DFT results

Task: estimate the r2SCAN+D3(BJ) result for urea (CH4N2O) [P-421m] (at 4 GPa) (remark: without LO-TO splitting).
Answer: ω_max(Γ) 3597 cm⁻¹
In the lab, CH4N2O (P-421m) shows a highest zone-centre phonon of 3453 cm⁻¹ (film, FTIR transmission).

Task: estimate the DFT-LDA result for tetragonal FeRu4In5 [#123].
Answer: D(E) averaged from about 0.2 eV below to about 0.2 eV above EF 1.129 states/eV per atom, spin polarization P close to the Fermi level -26.80 % and largest local magnetic moment (spin contribution) 1.961 Bohr magnetons

Q: What does HSE06+D3(BJ) give for rhombohedral Po3Bi2 [#166] (remark: doubtful: it includes the strain energy of another functional's geometry)?
A: The E_f is -0.15 eV per atom.

Q: What does RPA@PBEsol give for tetragonal Ir3Ni [#123] (remark: doubtful: it includes the strain energy of another functional's geometry)?
A: The E_f is 0.03 eV per atom.

Task: estimate the DFT-LDA result for orthorhombic ZrZnPbAl [#47].
Answer: D(E) averaged from about 0.2 eV below to about 0.2 eV above EF 0.444 states/eV per atom, Voigt–Reuss–Hill shear modulus 39.79 GPa, E_Hill 105.1 GPa, Poisson's ratio (Voigt–Reuss–Hill average) 0.321, isotropic aggregate VP 4.167 km s⁻¹ and polycrystalline shear wave velocity 2.139 km s⁻¹

Task: estimate the GLLB-SC result for tetragonal BeGa2Te4 [#82] (under biaxial strain of +2% in the (001) plane).
Answer: electron effective mass 0.47 m0

Task: estimate the HSE06+D3(BJ) result for monoclinic C16H6Cl2N4 [#14] (pressure: 3 GPa).
Answer: theoretical bandgap energy 1.98 eV

Task: estimate the MS-PBEl result for orthorhombic HfPtO4 [#65] (Cmmm starting structure) (remark: doubtful).
Answer: direction-averaged hole mass mh (harmonic mean) 1.138 m0

Q: What does r2SCAN meta-GGA give for orthorhombic ScCu3O6 [#65] (-1.5% strain along [010], no Poisson relaxation)?
A: The mean nearest-neighbor separation is 1.885 Å, the shortest Cu–neighbor distance in the first coordination shell is 1.807 Å and the distance from Cu to its farthest first-shell neighbor is 1.994 Å.

Task: estimate the r2SCAN meta-GGA result for cubic La3RuPb [#221] (in the unit cell of La3RuSn).
Answer: mean nearest-neighbor separation 2.941 Å and mean distance between the lead site and the 12 closest atoms 3.841 Å

Q: What does optB88-vdW give for tetragonal Y2Fe2O5 [#84] (remark: doubtful: it includes the strain energy of another functional's geometry)?
A: The E_f is -2.80 eV per atom.

Task: estimate the HSEsol result for orthorhombic MgCu2GeTe4 [#38].
Answer: theoretical bandgap energy 0.00 eV